Simulation summary

WC run on Al₃AgTi (P3m1), at 5 GPa finished: density of states within about 0.2 eV of the Fermi level = 0.615 states/eV per atom
PBEsol run on Ag2GeS3 (P1) finished: volume = 22.0 Å³/atom; vs expt.: Ag2GeS3 (Cmc21): volume 22.06 Å³/atom (diffraction)
evGW@r2SCAN run on TlKO (C2/m), -0.8% uniaxial strain along [100] finished: computed band gap = 2.54 eV
PBEsol run on PbZn7O8 (P3m1) finished: volume = 12.7 Å³/atom
r2SCAN+D3(BJ) run on PtZrS₄ (P2/m), -0.5% uniaxial strain along [001] finished: volume = 20.6 Å³/atom
PBEsol run on ZnTe (P6422), at 4 GPa finished: mean electron effective mass = 0.23 m_e; vs expt.: ZnTe (cubic, F-43m) at ambient pressure: electron mass 0.122 m_e
r²SCAN run on Ti₃ZrHf₂Ge₂Si (Amm2) finished: formation energy = -0.81 eV/atom
HSE06 run on PtPdB (P2/m) finished: density of states within about 0.2 eV of the Fermi level = 0.200 states/eV per atom
r²SCAN run on PdPtHf₄ (P4/mmm), -1.5% biaxial strain in the (001) plane finished: volume = 19.0 Å³/atom
MACE-MPA-0 (machine-learned potential) run on Co₃Ru₃WTi (P4̄m2), +1% biaxial strain in the (100) plane finished: volume = 13.2 Å³/atom
r²SCAN run on NiSiP₂ (P4̄m2) finished: density of states within about 0.2 eV of the Fermi level = 0.392 states/eV per atom, mean Fermi velocity = 5.132 10⁵ m/s
r²SCAN run on Ag3VSe4 (Imm2) (remark: doubtful: it includes the strain energy of another functional's geometry) finished: formation energy = -0.30 eV/atom
rSCAN run on Sn₂Co (I4/mcm) finished: density of states within about 0.2 eV of the Fermi level = 0.456 states/eV per atom
PBEsol run on HfGaB4 (Immm), on the lattice of AlGaB4 finished: reflectance at 589 nm = 49.27 %, refractive index at 589 nm = 3.095, extinction coefficient at 589 nm = 2.763, refractive index at 193 nm = 1.846, extinction coefficient at 193 nm = 2.373
SG4 run on AlInIr₆ (P4/mmm) finished: volume = 14.6 Å³/atom
vdW-DF-C09 run on MgC₂ (P4₂/mnm), +0.75% biaxial strain in the (110) plane finished: computed smallest direct gap = 2.978 eV
PBEsol run on La2O3 (Pnma), +0.5% biaxial strain in the (100) plane finished: computed smallest direct gap = 2.649 eV; vs expt.: La2O3 (C-form, Ia-3): optical gap 5.6 eV (film, onset of strong absorption, UV absorption edge)
TPSS run on TiO₂(B) (C2/m), -0.5% uniaxial strain along [100] finished: computed smallest direct gap = 3.050 eV; vs expt.: unstrained TiO2 (anatase, I41/amd): smallest direct gap 3.98 eV (experiment quoted from earlier work)
MS2 run on TiBa₃O₅ (P4̄3m) finished: volume = 19.7 Å³/atom
PBEsol run on GaCo₃Fe₂ (P3̄m1) finished: volume = 11.1 Å³/atom
PBEsol run on Ag₃Ti₂ (I4/mmm), at 15 GPa finished: net magnetic moment = 0.22 μB/atom
r2SCAN+rVV10 run on Al₂Ir₂FeMnTi₂ (P4̄m2) (remark: doubtful; without LO-TO splitting) finished: highest zone-center phonon frequency = 357 cm-1
PBEsol run on Y2Sc3GaN6 (Pm) (remark: doubtful: the gap is so narrow that the bands may be inverted) finished: mean electron effective mass = 0.19 m_e
PBEsol+DMFT run on Pt₃PdSc₄ (R3̄m) finished: largest lasting moment of a d shell in the paramagnet = 0.017 μB, largest instantaneous moment of a d shell = 0.727 μB, mass enhancement of the quasiparticles = 1.002